Calculations on HfTi2VO8 [Pmmm] with DFT (r2SCAN) yield a total magnetic moment per atom of 0.08 μB per atom.

With TPSS, we obtain for Cr2HfTiN4 [No. 10] (+3.6% shear strain between [100] and [010]) (remark: doubtful) a total magnetic moment per atom of 0.51 μB per atom.

Calculations on a sheet of W3S4Se2 with PW91 yield a calculated energy gap of 1.74 eV.

With DFT (PBEsol), we obtain for LiLaCdP2 [No. 47] (at 10 GPa) a lattice parameter along the a axis of 3.822 Å, a unit-cell edge length b of 3.976 Å, a c of 5.645 Å, a ρ_calc of 6.198 g/cm^3, an average nearest-neighbor distance of 2.538 Å and a minimum distance from Cd to its nearest neighbors of 2.605 Å.

With DFT (PBEsol), we obtain for CaB2SnO6 [R-3] (at 3 GPa) a calculated energy gap of 4.09 eV.

With DFT (PBEsol), we obtain for Pd3Au3Sn2 [Amm2] a ρ_calc of 14.03 g/cm^3, an average nearest-neighbor distance of 2.807 Å, a lattice parameter along the a axis of 4.682 Å, a unit-cell edge length b of 5.905 Å and a mean first-shell distance at the Pd site of 2.857 Å.

Calculations on germanium nitride (Ge3N4) [No. 159] with DFT (PBEsol) yield a ρ_calc of 5.211 g/cm^3, an average nearest-neighbor distance of 1.836 Å, a lattice parameter along the a axis of 8.230 Å, a c of 5.952 Å and an avg. NN distance at the Ge site (4 neighbors) of 1.843 Å. In experiments on Ge3N4 (P31c), the density is 5.25 g/cm³ (α) and a = 8.202, c = 5.941 Å (powder).

With HSE06@PBE, we obtain for Cs6CdZnBr10 [No. 121] (+3% biaxial strain in the (001) plane) a calculated energy gap of 4.40 eV.

Calculations on CaTiO2Se [No. 38] (at 10 GPa) with WC yield a volume of 14.4 Å³ per atom.

Calculations on Al4GeO8 [C2/m] with DFT (PBEsol) yield a volume of 10.0 Å³ per atom.

Calculations on Ti3Ir3Ge2Si [No. 143] (on the lattice of Ti3Co3Ge2Si) with DFT (PBE) yield a density of states N(E) averaged over approximately E_F ± 0.2 eV of 0.603 states/eV per atom.

Calculations on Ta4AlGeC2 [No. 187] with PET-OMat-S (machine-learned potential) yield a c44 of 140.4 GPa.

With Vashishta (force field), we obtain for 21R-silicon carbide (+0.8% biaxial strain in the (0001) plane) a volume of 10.4 Å³ per atom. As measured, unstrained SiC (P3m1) has a volume of 10.35 Å³/atom (diffraction).

With DFT (PBE), we obtain for BaSrZr2O6 [No. 38] (+0.8% biaxial strain in the (100) plane) an orientationally averaged effective hole mass (harmonic average) of 1.443 mₑ, a total energy per atom referenced to zero strain of 1.554 meV/atom and an average in-plane normal stress (+ tensile, − compressive) of 2.277 GPa.

With DFT (LDA), we obtain for ordered Mg0.2Zn0.8S [No. 160] (+2% biaxial strain in the (0001) plane) an electron effective mass of 0.17 mₑ.

With GW (G₀W₀@PBE), we obtain for ZrPtS4 [P2/m] (+2% uniaxial strain along [001]) a calculated energy gap of 1.24 eV.

With DFT (PBE), we obtain for MoCoCu2 [No. 38] (+3% uniaxial strain along [100]) a density of states N(E) averaged over approximately E_F ± 0.2 eV of 0.841 states/eV per atom, a spin polarization near the Fermi level of -20.28 %, a max. atomic spin moment m_s of 0.551 μ_B, a total energy per atom referenced to zero strain of 8.466 meV/atom and a uniaxial normal stress (compression negative) of 7.355 GPa.

Calculations on zinc-blende indium phosphide [No. 216] (-0.5% biaxial strain in the (001) plane) with mBJ yield a calculated energy gap of 1.40 eV. Experimentally, unstrained InP (F-43m) has a band gap of 1.34 eV (298 K).

Calculations on Bi2FeAlO6 [No. 123] (at 3 GPa) with DFT (PBEsol) (remark: doubtful) yield a max. atomic spin moment m_s of 1.866 μ_B.

With GW (G₀W₀@PBE), we obtain for AlB2N2P [No. 156] a calculated direct gap E_g,dir of 2.236 eV.

With HSEsol, we obtain for half-Heusler ScPtSb [No. 216] a calculated direct gap E_g,dir of 1.440 eV.

Calculations on ordered Mg0.5Zn0.5O [No. 156] (+2% biaxial strain in the (0001) plane) with DFT (PBEsol) (remark: doubtful) yield an orientationally averaged effective hole mass (harmonic average) of 0.706 mₑ.

With DFT (PBE), we obtain for GeSiO4 [Cmmm] a lowest zone-center optical phonon frequency (negative if imaginary) of 184.8 cm⁻¹, a mean clamped-ion dielectric constant of 3.941 and a n_∞ (orientational average) of 1.985.

With RPBE+D4, we obtain for cubic gallium arsenide (remark: without LO-TO splitting) a top zone-centre optical mode of 273 cm⁻¹. When it is measured, the highest zone-centre phonon is 268.2 cm⁻¹ (far-infrared ellipsometry).

With DFT (r2SCAN), we obtain for CsK3Cr2F12 [No. 115] a calculated gap between occupied and unoccupied bands at the sampled k-points (may overestimate the band gap, reported as 0 below 0.1 eV) of 0.63 eV.

With WC, we obtain for GeSb2Se2Te2 [Imm2] a volume of 29.3 Å³ per atom.

Calculations on HfZrSe4 [I-4m2] (-3% uniaxial strain along [001]) with DFT (PBE) (remark: without LO-TO splitting) yield a top zone-centre optical mode of 208 cm⁻¹.

Calculations on cubic HfO2 [Fm-3m] with vdW-DF-C09 yield a calculated direct gap E_g,dir of 3.748 eV. As measured, HfO2 (phase not stated) has a smallest direct gap of 5.9 eV.

With DFT (PBE), we obtain for B2 GdCd a total magnetic moment per atom of 3.79 μB per atom.

Calculations on TaSSe [No. 187] (at 1 GPa) with DFT (r2SCAN) yield a density of states N(E) averaged over approximately E_F ± 0.2 eV of 0.750 states/eV per atom.

With PET-OMAD-S (machine-learned potential), we obtain for silica (SiO2) [No. 63] (+1% biaxial strain in the (100) plane) a total energy per atom referenced to zero strain of 0.779 meV/atom and an average in-plane normal stress (+ tensile, − compressive) of 0.755 GPa.

With DFT (PBE), we obtain for ordered Ti0.5Hf0.5C [No. 123] (remark: without LO-TO splitting) a top zone-centre optical mode of 636 cm⁻¹.